Computed values

KZnP (P-6m2) was studied in r2SCAN, where its volume equals 24.3 Å³/atom. In experiments on KZnP (P63/mmc), the volume is 24.48 Å³/atom (diffraction).
PdZnIn₄ (P4/mmm, tetragonal) was studied in r2SCAN, where its volume equals 22.4 Å³/atom.
ZnY₂GeN₄ (I-42m, tetragonal) was studied in r2SCANh, where its volume equals 14.7 Å³/atom.
Si3C2Sn (P3m1) (-0.75% biaxial strain in the (0001) plane) was studied in BEEF-vdW, where its volume equals 15.4 Å³/atom.
alpha-Fe₂O₃ was studied in PBEsol (remark: doubtful), where its volume equals 8.6 Å³/atom. As measured, it has a volume of 10.04 Å³/atom (diffraction).
Within r2SCAN+D3(BJ), Cs₂U₂O₇ (C2/m, monoclinic) (ε_biax = +2.25% in the (001) plane) is found to have a volume of 20.0 Å³/atom.
Co₃GaAl₂ (I4/mmm, tetragonal) (I4/mmm ordering, 67% unlike pairs) was studied in PBEsol, where its volume equals 11.3 Å³/atom.
Sn2PtS3Se3 (P3m1) (-0.8% biaxial strain in the (0001) plane) was studied in HSE06+D3, where its volume equals 23.0 Å³/atom.